First-principles data

According to DFT-r2SCAN, tetragonal La4Zn2O (space group I4/mmm, #139) has a bulk modulus of 58 GPa.
At the DFT-r2SCAN level, tetragonal WMoN (space group P4/nmm, #129) shows a bulk modulus of 338 GPa.
According to DFT-r2SCAN, cubic ordered BaZr0.875Ti0.125O3 (space group Pm-3m, #221) has a bulk modulus of 165 GPa.
At the DFT-r2SCAN level, RbNaMgBr3Cl (space group Pmc21) shows a bulk modulus of 23 GPa.
At the r2SCAN+rVV10 level, Rb2(OH)I (space group P4mm) shows a bulk modulus of 14 GPa.
According to DFT-r2SCAN, monoclinic Cs6Sn2O7 (space group P21/c, #14) has a bulk modulus of 30 GPa.
According to r2SCAN+D4, triclinic C16H20B2N2 (space group P-1, #2) has a bulk modulus of 10 GPa.
At the DFT-r2SCAN level, AlB2-type HfB2 (space group P6/mmm) shows a bulk modulus of 257 GPa. Experiment gives it a bulk modulus of 282 GPa (powder, radial X-ray diffraction under pressure).
At the DFT-PBEsol level, HfZnGa2 (space group P4/mmm) shows a bulk modulus of 116 GPa.
According to DFT-r2SCAN, tetragonal Na5Pr4Ge4O16F (space group I-4, #82) has a bulk modulus of 88 GPa.
According to r2SCAN+rVV10, rhombohedral Ge2SiI6 (space group R-3, #148) has a bulk modulus of 18 GPa.
At the DFT-r2SCAN level, monoclinic Re8RuOs (space group C2, #5) shows a bulk modulus of 386 GPa.
At the r2SCAN+rVV10 level, orthorhombic Sr15LaBi12Br4 (space group C2221, #20) shows a bulk modulus of 32 GPa.
At the DFT-PBEsol level, rhombohedral K2Cd17 (space group R-3m, #166) shows a bulk modulus of 45 GPa.
According to r2SCAN+rVV10, rhombohedral Sc2GeSe4 (space group R-3m, #166) has a bulk modulus of 40 GPa.
According to r2SCAN+U+rVV10, triclinic V2OF9 (space group P-1, #2) has a bulk modulus of 16 GPa.
At the DFT-r2SCAN level, monoclinic KVCl6 (space group C2/c, #15) shows a bulk modulus of 13 GPa.
At the DFT-r2SCAN level, MgCdSb2 (space group P212121) shows a bulk modulus of 44 GPa.
At the DFT-r2SCAN level, monoclinic Cu(BF4)F (space group P21/c, #14) shows a bulk modulus of 16 GPa.
At the r2SCAN+U level, trigonal MnGe(BO3)2 (space group P312, #149) shows a bulk modulus of 168 GPa.
At the DFT-r2SCAN level, LaNiSi (space group I41md) shows a bulk modulus of 97 GPa.
At the DFT-r2SCAN level, rhombohedral TiV4Al2C3 (space group R-3m, #166) shows a bulk modulus of 193 GPa.
At the r2SCAN+U level, orthorhombic Cs2Cu2Mo3O12 (space group P212121, #19) shows a bulk modulus of 33 GPa.
At the DFT-r2SCAN level, orthorhombic CaTe2 (space group Pnnm, #58) shows a bulk modulus of 31 GPa.
According to DFT-r2SCAN, monoclinic ZnSc8Hf6N15 (space group C2/m, #12) has a bulk modulus of 233 GPa.
According to r2SCAN+rVV10, pyrite-type CdSe2 (space group Pa-3) has a bulk modulus of 60 GPa.
According to DFT-r2SCAN, cubic Cd2SiO4 (space group Fd-3m, #227) has a bulk modulus of 176 GPa. Measurements on Cd2SiO4 (Fddd) find a bulk modulus of 119.5 GPa (by diffraction, on a single crystal).
At the DFT-r2SCAN level, cubic VCoAs (space group F-43m, #216) shows a bulk modulus of 160 GPa.
According to DFT-r2SCAN, tetragonal ordered Sc3Ru4In0.8Ga0.2 (space group I4/m, #87) has a bulk modulus of 161 GPa.
At the r2SCAN+rVV10 level, δ-GaSe (space group P63mc, #186) shows a bulk modulus of 32 GPa. Measurements on GaSe (P-6m2) find a bulk modulus of 35.5 GPa (synchrotron X-ray diffraction in a diamond anvil cell).
According to r2SCAN+rVV10, rhombohedral PbZr4S7 (space group R-3m, #166) has a bulk modulus of 46 GPa.
According to DFT-r2SCAN, cubic TbPoF (space group P213, #198) has a bulk modulus of 61 GPa.